[GGA-PBE] KAu3S2 (space group C2/m): average electron effective mass = 0.37 m₀
[PET-OMAD-S (machine-learned potential)] Pt3S2Se4 (space group C2/m, monoclinic), C2/m order with 39% unlike pairs (remark: doubtful: it includes the strain energy of another functional's geometry): E − E(C2/m order, 50% unlike pairs) = -0.825 meV atom⁻¹
[MACE-MPA-0 (machine-learned potential)] WMoZn6N8 (space group Pm, monoclinic), +0.5% biaxial strain in the (010) plane: E_strain = 0.442 meV atom⁻¹, average of the two in-plane principal stresses (tension taken as positive) = 1.122 GPa
[rigid-ion Morse (force field)] anatase (TiO2), -1% uniaxial strain along [001] (remark: without LO-TO splitting): maximum zone-center phonon frequency (no LO-TO splitting) = 773 cm^-1 [experiment: unstrained TiO2 (anatase, I41/amd): highest zone-centre phonon = 639 cm⁻¹ (powder, Raman)]